| compound | space group | functional | result | expt. |
|---|---|---|---|---|
| LiPb2Br5 | #15 | r²SCAN+rVV10 | magnetization M 0.0 μ_B/atom | - |
| LiAgF4 | #140 | DFT (r2SCAN) | V/N 12 Å³ per atom | - |
| LiAlC | #62 | DFT (r2SCAN) | formation energy -0.2 eV per atom | - |
| chalcopyrite cadmium silicon diarsenide | - | DFT (r2SCAN) | r2SCAN electronic dielectric constant 11.32 | electronic permittivity 11.6 (in the basal plane) |
| Zr2AsPo2 | #166 | DFT (r2SCAN) | phonon-limited electrical resistivity at 300 K in the lowest-resistivity direction 39.45 μΩ-cm; resistivity anisotropy ρ_max/ρ_min 6.15; electrical resistivity due to phonon scattering at 77 K, calculated with Ziman's formula and the r2SCAN functional 9.37 μΩ-cm; r2SCAN relative temperature coefficient of the electron-phonon resistivity, d(ln ρ)/dT, at 300 K 0.36 % per K; Drude momentum relaxation time at T = 300 K calculated with r²SCAN 7.8 fs; unscreened plasma frequency ωp from the r²SCAN functional 3.38 eV | - |
| tungstia | #107 | r²SCAN+rVV10 | V/N 16 Å³ per atom | WO3 (P21/c): volume 13.24 Å³/atom (diffraction) |
| ScMnNi2 | Fm-3m | phonons alone in PBEsol, with the spins held in order, at 300 K | phonon-limited electrical resistivity at 300 K 16.75 μΩ-cm; mean free path of conduction electrons at 300 K limited by lattice vibrations alone 4.8 nm | - |
| Li5AuN2 | #164 | DFT (r2SCAN) | calculated lowest direct bandgap 1.04 eV | - |
| HfWTc2 | Fm-3m | DFT (r2SCAN) | formation energy -0.4 eV per atom | - |
| RbCa2ScO4 | #65 | hybrid DFT (HSE06) | calculated band gap 4.7 eV | - |
| La5DyAl2 | Amm2 | DFT-PBEsol | G-modulus 22 GPa; Young's modulus E 57 GPa | - |
| kappa-aluminum(III) oxide | - | DFT (r2SCAN) | magnetization M 0.0 μ_B/atom | - |
| TlLaTeO6 | #149 | DFT (r2SCAN) | maximum eigenvalue of the hole effective-mass tensor 7.30 m_0; splitting between the top two valence bands at the VBM 0.31 eV; smallest splitting between the lowest and next conduction bands near the conduction band minimum 2.05 eV; minimum VB1–VB2 splitting over states near the VBM 0.00 eV | - |
| NaLiO2 | #194 | DFT (r2SCAN) | formation energy -1.4 eV per atom | - |
| Ti4Re3Al | #229 | DFT (r2SCAN) | density ρ 10.66 g cm⁻³; E_coh 6.10 eV per atom; DOS at the Fermi level 0.98 per eV per atom | - |
| Sr3BiF4 | #123 | DFT (r2SCAN) | V/N 21 Å³ per atom | - |
| Re3Tc | #194 | time-dependent LDA | main EELS peak energy (TDDFT) 28.6 eV | - |
| CrMn12Ni3Si26 | P1 | DFT (r2SCAN) | density ρ 5.35 g cm⁻³; E_coh 4.42 eV per atom; DOS at the Fermi level 0.00 per eV per atom | - |
| rubidium hexachloroplumbate(IV) | #225 | r²SCAN+rVV10 | magnetization M 0.0 μ_B/atom | - |
| NaCl-type potassium hydride | - | the Bethe-Salpeter equation (on r²SCAN's bands) | Bethe-Salpeter binding energy Eb of the first singlet exciton 1.083 eV; E(first bright exciton) − E(S1) 0.000 meV; total oscillator strength f_tot of the first bright exciton 12.27 per nm³; E(S1) − E(T1) 444.6 meV | - |
| CsCl-type LaHg | - | DFT (r2SCAN) | density ρ 9.53 g cm⁻³; E_coh 2.78 eV per atom; DOS at the Fermi level 1.06 per eV per atom | - |
| NbC | P63/mmc | DFT (r2SCAN) | formation energy -0.3 eV per atom | NbC (fcc, Fm-3m): formation enthalpy -140.6 kJ/mol (298 K) |
| Hg2TiTe4 | #82 | r²SCAN+rVV10 | total (electronic + ionic) dielectric constant 31 | - |
| Cs2MgI4 | #139 | r²SCAN+rVV10 | density ρ 4.21 g cm⁻³; formation energy ΔEcp relative to the most competing phases 26 meV atom⁻¹; E_coh 2.86 eV per atom | - |